DFT results

formula  symmetry  system  functional  remark  result  experimental value
InGa  P-6m2  -  HSE  -  density of states within about 0.2 eV of the Fermi level 0.370 states/eV per atom; mean Fermi velocity 16.79 10⁵ m/s  -
Sc2ZnIn  Fm-3m  -  r²SCAN  -  formation energy -0.48 eV/atom  -
TiSn2O6  P-31m  -  GGA-PBEsol  without LO-TO splitting  highest zone-center phonon frequency 698 cm-1  -
K2CdSnBi2  P3m1  -  PET-MAD-S 1.6 (machine-learned potential)  -  volume 40.3 Å³/atom  -
Cd2MnI5Cl  Cm  -1.5% uniaxial strain along [100]  r²SCAN+rVV10  -  net magnetic moment 0.56 μB/atom  -
ordered In0.25Ga0.75N  P-4m2  -  OFR2  -  formation energy -0.51 eV/atom  -
YPd5Sn  P4/mmm  -  r²SCAN  -  phonon-limited resistivity at 300 K 7.3 μΩ cm  -
Mo2Ga2C  P63/mmc  -  PET-OMAD-S (machine-learned potential)  -  elastic constant C44 23.66 GPa; Poisson's ratio (Hill average) 0.364; longitudinal speed of sound in a polycrystal 4.854 km/s; transverse speed of sound in a polycrystal 2.243 km/s; elastic Debye temperature 310.9 K  -
VAg  Pmma  -  DFT-LDA  -  density of states within about 0.2 eV of the Fermi level 0.943 states/eV per atom; mean Fermi velocity 2.781 10⁵ m/s  -
ScGaAl2N4  P-42m  -  PET-MAD-S 1.6 (machine-learned potential)  -  formation energy -1.38 eV/atom  -
NbFeSb half-Heusler  -  under biaxial strain of -2% in the (001) plane  HSE  -  calculated band gap 1.16 eV  unstrained NbFeSb (F-43m): band gap 0.41 eV (room-temperature FTIR reflectance)
ordered Cs0.75Rb1.25Te  Pm  -  HSE  -  lowest optical phonon at the zone centre (negative if imaginary) 15.67 cm⁻¹  -
VSe2  R-3m  in the TaSe2 lattice  r²SCAN+D3(BJ)  without LO-TO splitting  highest zone-center phonon frequency 299 cm-1  -
Ca2MgPd2  Immm  -  r²SCAN  without LO-TO splitting  highest zone-center phonon frequency 278 cm-1  -
Heusler ScNi2Sn  Fm-3m  -  r²SCAN  -  phonon-limited resistivity at 300 K 43.6 μΩ cm  -
tungstenite (WS2)  P63/mmc  -  DFT-LDA  -  volume 17.1 Å³/atom  volume 17.68 Å³/atom (diffraction)
PbTe3  P4/mmm  in the SnTe3 lattice  DFT-LDA  doubtful  density of states within about 0.2 eV of the Fermi level 0.433 states/eV per atom; mean Fermi velocity 10.40 10⁵ m/s  -
Mo4InC2As  P-6m2  -  r²SCAN-L  -  formation energy -0.07 eV/atom  -
PbSnSSe  R-3m  -  GGA-PBEsol  -  volume 26.0 Å³/atom  -
ordered TiAgCuIn0.5Al0.5  P-4m2  -  r²SCAN  -  calculated band gap 0.00 eV  -
TiPtPd2  P4/mmm  on the lattice of HfPtPd2  HSE12  -  calculated band gap 0.00 eV  -
Ga2AlNP2  Imm2  -3% biaxial strain in the (001) plane, other dimensions held  DFT-LDA  -  energy relative to the unstrained cell 26.57 meV/atom; mean in-plane stress, positive in tension -9.179 GPa  -
YVS4  I41/a  -  PBE0-1/3+SOC  -  calculated band gap 2.63 eV  -
Mg3Cd2ZnSe6  P-4m2  -  PET-OMat-S (machine-learned potential)  without LO-TO splitting  highest zone-center phonon frequency 313 cm-1  -